Al3B3N5As (Amm2) / rev-vdW-DF2 / mass density 2.796 g/cc / average nearest-neighbor distance ⟨dNN⟩ 1.623 Å / unit cell dimension a 6.447 Å / b-axis length 3.028 Å / length of lattice vector c 15.72 Å / ⟨d⟩ from the As site to its 2 NNs 1.835 Å
tetragonal MoO2, initial symmetry P21/c / PBE / mass density 6.087 g/cc / average nearest-neighbor distance ⟨dNN⟩ 2.013 Å / unit cell dimension a 4.671 Å / length of lattice vector c 3.200 Å / smallest separation between any molybdenum atom and another atom 2.013 Å [experiment: a = 4.847, c = 2.814 Å (diffraction); MoO2 (tugarinovite, P21/c): density 6.46 g/cm³]
Fe4ScY (F-43m), under biaxial strain of -1% in the (001) plane / PBEsol / mass density 7.023 g/cc / average nearest-neighbor distance ⟨dNN⟩ 2.580 Å / shortest bond length from Fe to its first coordination sphere 2.433 Å / first-shell Fe bond distance (max.) 2.478 Å / relative change in the (001) interplanar spacing 1.048 %
RuSe2 (P42/mnm) / PBEsol / mass density 7.236 g/cc / average nearest-neighbor distance ⟨dNN⟩ 2.425 Å / unit cell dimension a 5.575 Å / length of lattice vector c 3.825 Å / ⟨d⟩ from the Se site to its 3 NNs 2.436 Å [experiment: RuSe2 (pyrite, Pa-3): density 8.25 g/cm³]
SnReS2Se2 (P3m1) / PBE+D3(BJ) / mass density 6.974 g/cc / average nearest-neighbor distance ⟨dNN⟩ 2.544 Å / unit cell dimension a 3.489 Å / length of lattice vector c 11.90 Å / ⟨d⟩ from the Sn site to its 6 NNs 2.641 Å
SnCdS2 (P4/nmm) / rev-vdW-DF2 / mass density 4.150 g/cc / average nearest-neighbor distance ⟨dNN⟩ 2.664 Å / unit cell dimension a 4.986 Å / length of lattice vector c 9.506 Å / ⟨d⟩ from the S site to its 4 NNs 2.664 Å
cubic PdSe2, +2.4% [001] uniaxial strain / rev-vdW-DF2 / mass density 7.247 g/cc / average nearest-neighbor distance ⟨dNN⟩ 2.501 Å / shortest bond length from Pd to its first coordination sphere 2.583 Å / first-shell Pd bond distance (max.) 2.657 Å / mean transverse normal strain -0.996 % [experiment: unstrained PdSe2 (distorted pyrite-type orthorhombic, Pbca): density 6.77 g/cm³]
GeSiO4 (P-3m1) / PBE / mass density 2.376 g/cc
TaK2Cl6 (Fm-3m) / PBEsol / mass density 3.386 g/cc / average nearest-neighbor distance ⟨dNN⟩ 2.626 Å / unit cell dimension a 9.746 Å / ⟨d⟩ from the Ta site to its 6 NNs 2.391 Å [experiment: a = 9.979 Å (cubic K2PtCl6-type, 300 K, powder XRD); TaK2Cl6 (phase not stated): density 3.017 g/cm³]
KSbS2 (R-3m) / PBE / mass density 3.505 g/cc / average nearest-neighbor distance ⟨dNN⟩ 2.906 Å / unit cell dimension a 4.072 Å / length of lattice vector c 22.27 Å / ⟨d⟩ from the Sb site to its 6 NNs 2.806 Å [experiment: KSbS2 (monoclinic, C2/c): density 3.26 g/cm³ (X-ray density)]
VTaO4 (Cmmm), opposite spins on successive (010) layers / PBE / mass density 7.242 g/cc / average nearest-neighbor distance ⟨dNN⟩ 2.002 Å
Zr2NbGeO8 (P-4m2) / PBEsol / mass density 6.109 g/cc / average nearest-neighbor distance ⟨dNN⟩ 2.000 Å / unit cell dimension a 3.523 Å / length of lattice vector c 10.43 Å / ⟨d⟩ from the Nb site to its 4 NNs 1.988 Å